DFT-PBE run on rock salt scandium nitride finished: formation energy = -1.91 eV/atom; vs experimental value: formation enthalpy -75 kcal/mol, or -1.63 eV/atom (298 K)
RPBE run on MnKCs2F6 (space group #225) finished: formation energy = -2.64 eV/atom
B3LYP run on C15 Fe2Y (space group #227) finished: formation energy = 0.06 eV/atom
r²SCAN+rVV10 run on hP12-WB2 (space group P63/mmc) finished: formation energy = -0.34 eV/atom
r²SCAN+D4 run on LiSrAl3N4 (strontium lithium nitridoaluminate) (space group #2) finished: formation energy = -1.41 eV/atom
DFT-PBEsol run on CsGdZnTe3 (space group Cmcm) finished: formation energy = -1.09 eV/atom
DFT (r2SCAN) run on CaC2-type potassium superoxide finished: formation energy = -0.93 eV/atom; vs experimental value: formation enthalpy -283 kJ/mol (298 K)
hybrid DFT (HSE06) run on nine-layer rhombohedral barium ruthenate finished: formation energy = -1.87 eV/atom
r²SCAN+rVV10 run on SbAs (space group R3m) finished: formation energy = -0.01 eV/atom
optB86b-vdW run on stibnite-type bismuth sulfide finished: formation energy = -0.43 eV/atom; vs experimental value: formation enthalpy -143.1 kJ/mol (orthorhombic, 298 K)
DFT (LDA) run on Cs3Bi2Br9 (cesium bismuth bromide) (space group #164) finished: formation energy = -1.24 eV/atom
OFR2 run on 1T-zirconium diselenide (space group #164) finished: formation energy = -1.48 eV/atom
HSEsol run on Ca2AlTaO6 (space group P21/c) finished: formation energy = -3.28 eV/atom
SCAN run on Zr5Pb3 (space group P63/mcm) finished: formation energy = -0.50 eV/atom; vs experimental value: formation enthalpy -404.8 kJ/mol (high-temperature direct synthesis calorimetry)
rev-vdW-DF2 run on B2 RhAl (space group Pm-3m) finished: formation energy = -1.08 eV/atom; vs experimental value: formation enthalpy -212.7 kJ/mol (powder, direct synthesis calorimetry)
LAK run on BaMn2As2 (barium manganese arsenide) (space group #139) finished: formation energy = -0.91 eV/atom
DFT-PBEsol run on Na2SO3 (sodium sulfite) (space group #147) finished: formation energy = -1.73 eV/atom; vs experimental value: formation enthalpy -1100.8 kJ/mol (298 K)
B3LYP run on AuLa (space group #62) finished: formation energy = -0.98 eV/atom
vdW-DF3-opt2 run on OsSe2 (osmium diselenide) (space group #205) finished: formation energy = -0.20 eV/atom; vs experimental value: formation enthalpy -120.1 kJ/mol (cubic, 298 K)
vdW-DF-cx run on Hf3Si2 (space group #127) finished: formation energy = -0.84 eV/atom
DFT (r2SCAN) run on Th3N4 (space group R-3m) finished: formation energy = -1.84 eV/atom; vs experimental value: formation enthalpy -309.5 kcal/mol (298 K)
DFT (r2SCAN) run on FeB-type PtY finished: formation energy = -1.37 eV/atom; vs experimental value: formation enthalpy -208 kJ/mol (powder, direct synthesis calorimetry at 1473 K)
HSEsol run on LaNiC2 (lanthanum nickel carbide) (space group #38) finished: formation energy = -0.33 eV/atom
r²SCAN0 run on β-germanium nitride finished: formation energy = -0.20 eV/atom; vs experimental value: Ge3N4 (phase not stated): formation enthalpy -15.1 kcal/mol (298 K)